{"formula": "ordered W0.5Mo0.5N", "sg": "Pmm2, orthorhombic", "xc": "DFT (PBEsol)", "density of states within about 0.2 eV of the Fermi level [states/eV per atom]": 0.510, "mean Fermi velocity [10⁵ m/s]": 5.603}
{"formula": "B20 CoSi", "sg": "P2_13, cubic", "xc": "PET-OMat-S (machine-learned potential)", "lowest optical phonon at the zone centre (negative if imaginary) [cm⁻¹]": 179.9}
{"formula": "hcp Cu", "sg": "P63/mmc", "xc": "DFT (r2SCAN)", "volume [Å³/atom]": 11.5, "observed": "Cu (Fm-3m): volume 11.81 Å³/atom (diffraction)"}
{"formula": "Hf5MnSb2", "sg": "I4/mcm, tetragonal", "xc": "DFT (PBE)", "volume [Å³/atom]": 20.8}
{"formula": "orthorhombic Sr2Si", "case": "biaxially strained by +1.5% in the (010) plane", "xc": "DFT (PBE)", "lattice constant a [Å]": 8.252, "lattice constant b [Å]": 5.097, "lattice constant c [Å]": 9.754, "density [g/cm³]": 3.292, "mean distance to the nearest neighbour [Å]": 3.244, "shortest distance from Si to its first shell of neighbours [Å]": 3.210, "observed": "Sr2Si (Pnma): a = 8.11, b = 5.15, c = 9.54 Å (diffraction, on the paper's own axes)"}
{"formula": "YScBN3", "sg": "I4mm, tetragonal", "xc": "revTPSS", "calculated band gap [eV]": 0.00}
{"formula": "ZrNbMn", "sg": "Imma, orthorhombic", "xc": "SevenNet-0 (machine-learned potential)", "remark": "doubtful: it relaxed to a cell whose proportions differ from the given one's by over 8%", "shear modulus (Hill average) [GPa]": 26.52, "Young's modulus (Hill average) [GPa]": 75.49}
{"formula": "TiCo2Ni", "sg": "P4/mmm", "xc": "MACE-MPA-0 (machine-learned potential)", "bulk modulus [GPa]": 215}